DFT results

PBEsol run on Al3CuRuCo in #139 finished: calculated energy gap = 0.0 eV
HSE06 run on Cr3MoTi2 in #123 finished: calculated energy gap = 0.0 eV
HSE06 run on MoTa2Ti in #71 finished: calculated energy gap = 0.0 eV
HISS run on Ti2CoNiSi2 in Pmc21 finished: calculated energy gap = 0.0 eV
N12-SX run on AcNaTe2(11-20) surface in #166, thickness t = 4.7 Å finished: calculated energy gap = 3.2 eV
HSE06 run on InCoIrHf in #216 finished: calculated energy gap = 0.0 eV
r2SCAN+D4 run on Ca5Ag4Zn in P4/mmm finished: calculated energy gap = 0.0 eV
HSEsol run on Al2CuSc3, slab model of the (101) surface, ~12 Å thick ({310} of the parent cubic lattice), outermost Al replaced by In finished: calculated energy gap = 0.0 eV
HSEsol run on Nb8V2Mo in C2/m, (100) surface, 22.6 Å film finished: calculated energy gap = 0.0 eV
r2SCAN+SOC run on Ga5Cu2Ba(010) surface in #71, thickness t = 7.1 Å finished: calculated energy gap = 0.0 eV
evGW0@r2SCAN run on Ga2ScF9 in #164 finished: calculated energy gap = 10.9 eV
HSE12 run on Sr2SeBr2 in R-3m finished: calculated energy gap = 4.7 eV
r²SCAN run on γ-TaNO(001) surface, thickness t = 19.2 Å finished: calculated energy gap = 2.1 eV; vs experiment: bulk TaNO (C2/m): optical gap = 2.15 eV (roughly, at an unstated temperature)
GW (G₀W₀@r2SCAN) run on PdAg2O2 in #12 finished: calculated energy gap = 0.9 eV
PBEsol run on Ca3Au2AgIn3 in P-62m, (10-10) surface, 20.5 Å film finished: calculated energy gap = 0.0 eV
LDA run on zirconium trisulfide in #11 finished: calculated energy gap = 1.0 eV; vs experiment: optical gap = 2.08 eV (ZrSe3 type, single crystal, indirect exciton gap, E perpendicular to b, optical absorption)